Calculated properties

HfMnGe (P-62m), +1.5% uniaxial strain along [0001]
functional: WC
remark: doubtful: the result may owe much to the strain of another method's geometry
electronic density of states near the Fermi level (within about 0.2 eV): 0.913 states/eV per atom
spin polarization ratio near the Fermi energy: -42.77 %
highest spin moment of any atom: 1.838 μB

CaSc₂Ge₂ (#99)
functional: r2SCAN
remark: doubtful
electron effective mass m*: 2.32 m_e

InGaScAlO₆ (#8), +2.4% biaxial strain in the (001) plane
functional: PBEsol
longest O–X distance (X = first-shell neighbor): 2.103 Å
strain perpendicular to the (001) plane: -1.439 %

LuNbO₄ (lutetium orthoniobate) (#13)
functional: PBEsol
formation energy: -3.20 eV per atom

NbCoCu (#74)
functional: LDA
electronic density of states near the Fermi level (within about 0.2 eV): 1.318 states/eV per atom
highest spin moment of any atom: 0.000 μB

CrNb₂N₃ (#139)
functional: PBE
remark: not the ground state
volumetric mass density: 7.537 g/cc
mean nearest-neighbour distance: 2.110 Å
unit cell dimension a: 3.071 Å
c: 13.07 Å
average distance from the Cr site to its 6 nearest neighbors: 2.129 Å

ordered KTa₀.₅Nb₀.₅O₃ (#123)
functional: PBE
lowest Γ-point phonon frequency excluding acoustic modes (imaginary reported as negative): -219.3 cm^-1
average ε∞: 5.999
zero-frequency electronic refractive index (directional average): 2.449
expt.: KTa0.5Nb0.5O3 (alloy): refractive index = 2.275 (film, at 488 nm)

TlGaSSe (#187), +2% uniaxial strain along [11-20]
functional: r2SCAN
remark: doubtful: the gap is so narrow that the bands may be crossed or inverted
calculated band gap: 0.12 eV

TiHf₂S₆, 2D sheet
functional: PBEsol
E_vac − E_VBM: 6.08 eV

B31 nickel monosilicide
functional: PBE
electronic density of states near the Fermi level (within about 0.2 eV): 0.279 states/eV per atom

In₄Ga₂NAs₅ (#5)
functional: PET-OMat-S (machine-learned potential)
formation energy: -0.15 eV per atom

NbAg (#51)
functional: r2SCAN
mean atomic volume: 17.3 Å³/atom

ordered InP₀.₅Sb₀.₅ (#123)
functional: r2SCAN
formation energy: 0.03 eV per atom

Li₂GeS₃ (lithium metathiogermanate) (#9)
functional: PBE
remark: doubtful
harmonic mean of the directional hole effective masses: 0.833 m_e

ferroelectric lithium metatantalate (#161), +2% uniaxial strain along [11-20], other dimensions held
functional: PBEsol
electron effective mass m*: 0.82 m_e

AgGaS₂ (silver gallium disulfide) (#38)
functional: PBEsol
formation energy: -0.27 eV per atom
expt.: AgGaS2 (I-42d): formation enthalpy = -302.8 kJ/mol (298 K, EMF)

15R-ZnS (R3m)
functional: PBEsol
mean atomic volume: 19.2 Å³/atom
expt.: volume = 19.85 Å³/atom (15-layer polytype, diffraction)

VS₂ (vanadium(IV) sulfide), 2D sheet, +3% biaxial strain in its plane
functional: HSE06
highest spin moment of any atom: 1.103 μB

MnNiSbI (#156)
functional: LDA
calculated band gap: 0.00 eV

2H-molybdenum(IV) telluride, +2% uniaxial strain along [11-20]
functional: GW (G0W0 from LDA)
calculated smallest valence-to-conduction band gap at the same k-point: 1.189 eV
expt.: unstrained MoTe2 (P63/mmc): smallest direct gap = 1.06 eV (spectroscopic ellipsometry)

BaSrZrPbO6 (Pmmm), on the lattice of BaSrZrTiO6
functional: r2SCAN
remark: doubtful
harmonic mean of the directional hole effective masses: 0.706 m_e

InAgO (#216)
functional: RPBE
mean atomic volume: 18.0 Å³/atom

CuAgB2C2 (P-3m1)
functional: rev-vdW-DF2
unit cell dimension a: 2.738 Å
volumetric mass density: 6.087 g/cc
mean nearest-neighbour distance: 1.914 Å

CsKTe (#216), on the lattice of CsKSe
functional: LDA+SOC
calculated band gap: 1.78 eV

Hf2ZrNbO8 (Pmm2), +1.5% uniaxial strain along [100]
functional: SevenNet-l3i5 (machine-learned potential)
E(ε) − E(0): 1.493 meV atom⁻¹
uniaxial stress σ (positive in tension): 2.796 GPa

Na₂NiTiO₄ (#10), +0.75% biaxial strain in the (100) plane
functional: HSE06
highest spin moment of any atom: 1.695 μB

H2TiWO6 (R3)
functional: PBEsol
unit cell dimension a: 4.583 Å
c: 13.93 Å
volumetric mass density: 6.482 g/cc
mean nearest-neighbour distance: 1.532 Å

Fe₂MnNi (#10)
functional: PBE
remark: not the ground state
electronic density of states near the Fermi level (within about 0.2 eV): 1.534 states/eV per atom
average electron speed at the Fermi level: 2.272 10⁵ m/s
spin polarization ratio near the Fermi energy: 26.51 %
highest spin moment of any atom: 1.846 μB

ordered SrHf₀.₅Zr₀.₅O₃ (#12)
functional: PBE
unit cell dimension a: 10.08 Å
lattice parameter b: 5.846 Å
c: 5.855 Å
volumetric mass density: 6.391 g/cc
mean nearest-neighbour distance: 2.179 Å

high quartz (silicon(IV) oxide), -0.5% biaxial strain in the (0001) plane
functional: PET-OMat-S (machine-learned potential)
E(ε) − E(0): 0.319 meV atom⁻¹
average in-plane stress (σxx + σyy)/2 (tensile > 0): -0.725 GPa

Sn₃PbS₂Se₂, 2D sheet, +1.5% biaxial strain in its plane
functional: optB88-vdW
remark: doubtful
E_vac − E_VBM: 4.72 eV

Pd₃NiGe₂Si₂ (#6)
functional: PBEsol
volumetric mass density: 8.274 g/cc
mean nearest-neighbour distance: 2.394 Å
unit cell dimension a: 5.586 Å
lattice parameter b: 3.447 Å
c: 6.039 Å
β (conventional cell): 90.03 deg